DFT results

Compound, Symmetry, Case, Theory, Remark, Result, experimental value
Ru3Pt2CoFe2, Pmm2, -, DFT (PBEsol), -, magnetic moment per atom 0.78 μB/atom, -
GeSi5C6, P3m1, -, optB88-vdW, doubtful: it includes the strain energy of another functional's geometry, formation energy -0.15 eV per atom, -
α-quartz GeO2, P3221, -, PW91, -, V/N 14.4 A^3/atom, volume = 13.53 Å³/atom (diffraction)
Ge2Al2Te5, P-3m1, -, rev-vdW-DF2, -, V/N 27.2 A^3/atom, -
NaAsSe2, R-3m, -, DFT (PBEsol), -, lowest Γ-point phonon frequency excluding acoustic modes (imaginary reported as negative) 86.03 1/cm, -
γ-ZnCl2, -, -, DFT-LDA, -, V/N 21.7 A^3/atom, ZnCl2 (P21/c): volume = 25.10 Å³/atom (diffraction)
Ba2PbSnO6, C2/m, -, r2SCAN meta-GGA, -, calculated band-gap energy 0.53 eV, -
SrZrO3, P4mm, -, DFT (PBEsol), -, lowest Γ-point phonon frequency excluding acoustic modes (imaginary reported as negative) 62.28 1/cm; ⟨ε_∞⟩ 4.560; long-wavelength index of refraction (isotropic average) 2.135; optical anisotropy Δn (n_e − n_o) -0.019, -
V2YLaO6, P4/mmm, -, DFT (PBE), not the ground state, formation energy -2.75 eV per atom, -
TaMnB4, Pmmm, -, LDA (VWN), -, magnetic moment per atom 0.00 μB/atom, -
Sn2WS6, P-3m1, -, rev-vdW-DF2, -, V/N 21.2 A^3/atom, -
GaInY2O6, P-6m2, -, DFT-LDA, -, V/N 12.9 A^3/atom, -
Lu2RbCsSe4, P-1, C2/m atomic arrangement, DFT (PBE), -, V/N 30.9 A^3/atom, -
V2ScYSi4S4, I4mm, -, DFT-LDA, -, average DOS within approximately ±0.4 eV of the Fermi level 0.461 states/eV per atom, -
Cs4PCl, P-6m2, -, GW (G0W0 from PBE), -, calculated E_g^dir 1.461 eV, -
MoWO6, P4/mmm, -, r2SCAN meta-GGA, doubtful, electron effective mass m* 0.23 m_0, -